[PET-OMat-S (machine-learned potential)] Al2AsSb in No. 8: volume = 21.2 Å³ per atom
[GGA-PBEsol] K6MnTe4 in No. 186, AFM, alternating (0001) planes: volume = 38.4 Å³ per atom; vs measured: K6MnTe4 (P63mc): volume 39.30 Å³/atom (diffraction)
[r²SCAN] TiNbGe4 in No. 22, under 20 GPa: volume = 14.3 Å³ per atom
[GGA-PBEsol] Sr4GeSeTe4 in No. 160: volume = 32.9 Å³ per atom
[PET-OMat-S (machine-learned potential)] SrMgF4 in No. 123: volume = 13.5 Å³ per atom; vs measured: SrMgF4 (P21): volume 13.31 Å³/atom (298 K, diffraction)
[r²SCAN] MgZnCd2O4 in Cmc21, -2.4% biaxial strain in the (010) plane: volume = 13.7 Å³ per atom
[r²SCAN] Na2ZnBr4 in Pnma, -2.25% biaxial strain in the (001) plane: volume = 28.6 Å³ per atom; vs measured: unstrained Na2ZnBr4 (Pnma): volume 29.81 Å³/atom (diffraction)
[PBE+D3(BJ)] Bi2SSeTe in No. 160, R3m chemical order, 50% hetero-pairs: volume = 29.0 Å³ per atom
[GFN1-xTB (tight binding)] simple cubic Ge: volume = 19.8 Å³ per atom; vs measured: Ge (Fd-3m): volume 22.64 Å³/atom (298 K, diffraction)
[PET-OMAD-S (machine-learned potential)] TaNbP2 in No. 8: volume = 15.5 Å³ per atom
[r²SCAN] cubic BaZrO3 in No. 221, -0.8% strain applied along the [110] axis: volume = 14.9 Å³ per atom; vs measured: unstrained BaZrO3 (Pm-3m): volume 14.73 Å³/atom (diffraction)
[GGA-PBE] 6H-ZnSe in No. 186, initially P63mc: volume = 23.5 Å³ per atom; vs measured: ZnSe (F-43m): volume 22.55 Å³/atom (diffraction)
[GGA-PBE] Ta2AsP in Imm2, -2% biaxial strain in the (001) plane: volume = 16.4 Å³ per atom
[LDA] InGa2BN4 in No. 156: volume = 10.7 Å³ per atom
[GGA-PBE] Nb2CrFe in No. 123: volume = 14.6 Å³ per atom
[GGA-PBEsol] CrNiSe2 in No. 164, under 2.5 GPa: volume = 15.2 Å³ per atom